Simulation summary

Crystal & Space group & Method & net magnetic moment μ [μ_B/atom] & experiment \\
\hline
FeIrO$_{5}$ & P$\bar{1}$ & r2SCAN+U & 0.51 & - \\
Cr$_{2}$Mo$_{6}$V$_{3}$ & C2/m & r²SCAN & 0.00 & - \\
ordered NbSe$_{1.5}$S$_{0.5}$ & P$\bar{6}$m2 & r2SCAN+rVV10 & 0.29 & - \\
AgMn$_{2}$Pd$_{9}$ & P4/mmm & r²SCAN & 0.00 & - \\
CrCu$_{3}$S$_{4}$ & I$\bar{4}$2m & r²SCAN & 0.12 & - \\
Cs$_{3}$F$_{6}$Nb & P$\bar{1}$ & r²SCAN & 0.20 & - \\
B$_{2}$FeMn & Pmn2$_{1}$ & r²SCAN & 1.04 & B2FeMn (alloy, Pnma): saturation moment per atom = 0.6816 μB (magnetometry) \\
Br$_{5}$Pa$_{2}$ & P2$_{1}$/m & r2SCAN+rVV10 & 0.00 & - \\
KCu(HSeO3)2Cl & P2/c & r²SCAN & 0.00 & - \\
Sc4FeCu3 & P4/mmm & r²SCAN & 0.00 & - \\
AuInZr$_{2}$ & Pmmm & r²SCAN & 0.00 & - \\
AgNi2F6 & P-1 & r2SCAN+U & 0.41 & - \\
TlCaMnBr6 & P-3 & r2SCAN+U+rVV10 & 0.00 & - \\
Au$_{8}$LaNi$_{4}$ & I4/mmm & r²SCAN & 0.00 & - \\
AgFrPaS$_{3}$ & Cmcm & r2SCAN+rVV10 & 0.00 & - \\
Fe$_{4}$O$_{8}$Sr & P$\bar{1}$ & r2SCAN+U & 0.00 & - \\